DFT results

Measurements on unstrained AgZn (Pm-3m) find a volume of 15.72 Å³/atom (diffraction). According to PET-OMat-S (machine-learned potential), β′-AgZn (Pm-3m) (-1% [111] uniaxial strain) has a volume of 16.1 Å³/atom.
According to GFN1-xTB (tight binding), Al4NPAs2 (R3m) has a volume of 19.2 Å³/atom.
According to GLLB-SC, a sheet of InGaS2 (+0.5% uniaxial strain along a shortest lattice vector) has a mean electron mass of 0.28 m_e.
In experiments on Al (Fm-3m), the volume is 16.60 Å³/atom (diffraction). According to GGA-PBEsol, Al (Fm-3m) has a volume of 16.2 Å³/atom.
According to GGA-PBEsol, ScZnAlO4 (R3m) (biaxially strained by -1.2% in the (0001) plane) has a calculated smallest direct gap of 3.186 eV.
Experiment gives LaAlO3 (R-3c) a band gap of 5.6 eV (single crystal, optical measurement). According to GGA-PBE, LaAlO3 (P63/mmc) has a calculated smallest direct gap of 3.326 eV.
Measurements on Co3InSnS2 (R-3m) find a = 5.311, c = 13.476 Å (shandite-type, hexagonal setting, powder X-ray diffraction). At the GGA-PBE level, Co3InSnS2 (R-3m) shows a lattice constant a of 5.304 Å, a lattice constant c of 13.63 Å, a density of 7.120 g/cm³, a mean distance to the nearest neighbour of 2.317 Å, a shortest distance from Sn to its first shell of neighbours of 2.652 Å and a longest distance from Sn to its first shell of neighbours of 2.652 Å.
According to DFT-LDA, FeSe (Cmme) (under 4 GPa pressure) has a density of states within about 0.4 eV of the Fermi level of 0.708 states/eV per atom and a largest spin moment on one atom of 1.115 μB.
At the HSE06@PBE level, HfZrS2Se2 (P-3m1) (+3% uniaxial strain along [1-100], other dimensions held) shows a calculated band gap of 1.08 eV.
As measured, SrTiO3 (cubic perovskite, Pm-3m) at ambient pressure has a highest zone-centre phonon of 544 cm⁻¹ (single crystal, 300 K, infrared ellipsometry). According to DFT-LDA, SrTiO3 (Pm-3m) (under 20 GPa pressure) (remark: without LO-TO splitting) has a top optical phonon of 673 cm-1.
At the GGA-PBEsol level, Mg2AgCd (Fm-3m) (-1% [111] uniaxial strain) shows a volume of 18.7 Å³/atom.
According to DFT-LDA, GaAl3O6 (Cm) (remark: doubtful: it includes the strain energy of another functional's geometry) has an energy of formation of -3.03 eV/atom.
At the SevenNet-l3i5 (machine-learned potential) level, CSi7 (Cm) shows a volume of 17.7 Å³/atom.
At the revTPSS level, In2TeS (R-3m) (under 1.5 GPa pressure) shows a density of states within about 0.2 eV of the Fermi level of 0.456 states/eV per atom and a mean Fermi velocity of 7.570 10⁵ m/s.
At the vdW-DF-cx level, CdB2CGe (Ima2) (under 9 GPa pressure) shows a volume of 12.4 Å³/atom.
At the GGA-PBE level, Li2MnNbO4 (Imma) (biaxially strained by +0.75% in the (010) plane) shows a net moment of 0.59 μB/atom.
At the GGA-PBE level, Ni2AgSn (Fm-3m) shows an energy of formation of -0.04 eV/atom.
According to GGA-PBE, In2Al5As5Sb2 (R3m) (biaxially strained by -1% in the (0001) plane) has a volume of 26.6 Å³/atom.
In the lab, Si3N4 (P63/m) shows a volume of 10.39 Å³/atom (200 K, diffraction). At the MACE-MPA-0 (machine-learned potential) level, β-Si3N4 (P63 before optimization) shows a volume of 10.6 Å³/atom.
At the DFT-LDA level, WN (P-6m2) (with the lattice vectors of TaN) shows a density of states within about 0.2 eV of the Fermi level of 0.512 states/eV per atom and a mean Fermi velocity of 6.944 10⁵ m/s.
At the DFT-LDA level, CoPt2NiSi2 (R-3m) shows a net moment of 0.30 μB/atom.
At the HSE06@PBE level, Cd2SiO4 (I-42d) (with the lattice vectors of Zn2SiO4) shows a calculated smallest direct gap of 3.342 eV.
According to Stillinger-Weber (force field), Zn4S2SeTe (R3m) has a volume of 22.9 Å³/atom.
At the GGA-PBEsol level, a two-dimensional crystal of Cr3CoS4Br4 (ε = +2.4% along the shortest lattice translation, zero transverse strain) shows a work function of 5.83 eV.